Calculated properties

HfZrVO₆ in P3m1, No. 156 by PBEsol → mean atomic volume 10.0 Å^3/atom
Co₃NiSi₄ in P2₁, No. 4 by PBE → mean atomic volume 11.1 Å^3/atom
tantalum monocarbide in P6₃/mmc, No. 194 by PBE → mean atomic volume 13.2 Å^3/atom [experiment: TaC (Fm-3m): volume 11.04 Å³/atom (diffraction)]
21R-SiC in R3m, -2% biaxial strain in the (0001) plane by PBEsol → mean atomic volume 10.0 Å^3/atom [experiment: unstrained SiC (P3m1): volume 10.34 Å³/atom (diffraction)]
L12 LaTl3 in Pm-3m by PBEsol → mean atomic volume 27.5 Å^3/atom
LiTaO3 in Pm-3m by PBE → mean atomic volume 12.2 Å^3/atom [experiment: LiTaO3 (R3c): volume 10.56 Å³/atom (diffraction)]
CrAlB3 in Cm by MACE-MPA-0 (machine-learned potential) → mean atomic volume 8.9 Å^3/atom
Ge₂HfN₄ in Cc, No. 9 by PBEsol → mean atomic volume 11.7 Å^3/atom
niobia in Pmmn, No. 59 by r2SCAN → mean atomic volume 14.0 Å^3/atom [experiment: Nb2O5 (C2/c): volume 11.91 Å³/atom (diffraction)]
TiPtSi in F-43m, No. 216 by MACE-MPA-0 (machine-learned potential) → mean atomic volume 17.1 Å^3/atom
zinc-blende aluminium arsenide in F-43m, No. 216 by PBE+D3(BJ) → mean atomic volume 23.2 Å^3/atom [experiment: volume 22.67 Å³/atom (diffraction)]
La₄Os₄Fe₂O₁₉ in I222, No. 23 by PBE+U → mean atomic volume 12.9 Å^3/atom
lanthanum aluminum oxide in Imma, No. 74, +3.6% (001) biaxial strain by PBEsol → mean atomic volume 11.4 Å^3/atom [experiment: unstrained LaAlO3 (Pm-3m): volume 11.11 Å³/atom (diffraction)]
RhCo₃ in P-6m2, No. 187 by PBEsol → mean atomic volume 11.3 Å^3/atom
aluminium tantalate in I4₁md, No. 109 by r2SCAN → mean atomic volume 10.3 Å^3/atom [experiment: AlTaO4 (C2/m): volume 11.73 Å³/atom (diffraction)]
PdNiGe2 in Pmn21, +0.5% uniaxial strain along [100] by PBEsol → mean atomic volume 14.6 Å^3/atom
CSi₇ in R3m, No. 160 by GFN1-xTB (tight binding) → mean atomic volume 19.3 Å^3/atom
cubic perovskite SrNbO₃ by PBEsol → mean atomic volume 13.0 Å^3/atom [experiment: SrNbO3 (Pnma): volume 13.07 Å³/atom (diffraction)]
CoAuNi₂Si₄ in Pm, No. 6 by GFN1-xTB (tight binding) (remark: doubtful: it relaxed to a cell whose proportions differ from the given one's by over 8%) → mean atomic volume 14.2 Å^3/atom
gallium(III) phosphide in R-3m, No. 166 by PBEsol → mean atomic volume 20.5 Å^3/atom [experiment: GaP (F-43m): volume 20.24 Å³/atom (diffraction)]
Hg₃SeTe₂ in I-4m2, No. 119 by PBEsol (remark: doubtful) → mean atomic volume 32.7 Å^3/atom
CuO2 in Cmcm, at 20 GPa by LDA → mean atomic volume 7.9 Å^3/atom [experiment: CuO2 (Fmmm) at ambient pressure: volume 18.93 Å³/atom (diffraction)]
trigonal Te in P3121, -1.2% uniaxial strain along [1-100] by MACE-MPA-0+D3(BJ) (machine-learned potential) (remark: doubtful: it relaxed to a cell whose proportions differ from the given one's by over 8%) → mean atomic volume 30.8 Å^3/atom [experiment: unstrained Te (P3121): volume 33.94 Å³/atom (diffraction)]
CaAgGe in P-62m, No. 189, +1% (0001) biaxial strain by rSCAN → mean atomic volume 21.7 Å^3/atom